Computed values

| Compound | Symmetry | Case | expt. | Method | Result |
|---|---|---|---|---|---|
| Bi$_2$InMgCs | #119 | - | - | r²SCAN+rVV10 | net magnetic moment μ 0.0 Bohr magnetons per atom |
| Sn$_5$Sr$_3$ | #63 | - | volume = 30.90 Å³/atom (diffraction) | PBE | atomic volume 32 Å3/atom |
| Pd$_5$MgP | #123 | - | - | r2SCAN | atomic volume 15 Å3/atom |
| Pd$_2$NaKH$_6$ | #225 | - | - | r2SCAN | calculated density 4.69 g/cm3; cohesive energy of the solid 2.66 eV/atom; electronic DOS g(E$_F$) 0.133 per eV per atom |
| BeLi$_2$F$_4$ | #227 | - | - | DD-r²SCANH | calculated electronic band gap 15.9 eV |
| cubic Laves phase Co$_2$Sc | - | - | - | PBE | calculated density 6.60 g/cm3; ΔE vs. competing phases -66 meV per atom; cohesive energy of the solid 5.08 eV/atom; electronic DOS g(E$_F$) 0.97 per eV per atom |
| BaTl$_3$Br$_5$ | #19 | - | - | r²SCAN+rVV10 | calculated density 6.31 g/cm3; ΔE vs. competing phases 10 meV per atom; cohesive energy of the solid 3.33 eV/atom |
| SbIF$_8$ | #2 | - | - | r²SCAN+rVV10 | calculated density 4.39 g/cm3; ΔE vs. competing phases 31 meV per atom; cohesive energy of the solid 3.21 eV/atom |
| zinc-blende CdSe | F-43m | - | CdSe (α (hexagonal), P63mc): formation enthalpy = -136 kJ/mol (298 K) | r2SCAN | E$_{form}$ -0.8 eV/atom |
| Os$_2$SrO$_6$ | #155 | element: Os | - | r²SCAN+U+V | average linear-response Hubbard U (r2SCAN) 4.49 eV; metal–ligand ⟨V⟩ (LR, r2SCAN) 1.37 eV |
| Pt$_2$Pa$_3$Si$_4$ | #189 | - | - | r2SCAN | atomic volume 19 Å3/atom |
| FeLiF$_4$ | #109 | - | - | HSE06 | calculated electronic band gap 5.2 eV |
| Mg3TeSeS | P63mc | - | - | r²SCAN+rVV10 | net magnetic moment μ 0.0 Bohr magnetons per atom |
| NaRb$_5$Se$_3$ | #44 | - | - | r²SCAN+rVV10 | E$_{form}$ -1.2 eV/atom |
| Mn2FeZn | P4/nmm | - | - | r2SCAN | atomic volume 14 Å3/atom |
| Fe$_2$SrO$_4$ | #2 | - | - | r²SCAN+U | net magnetic moment μ 0.0 Bohr magnetons per atom |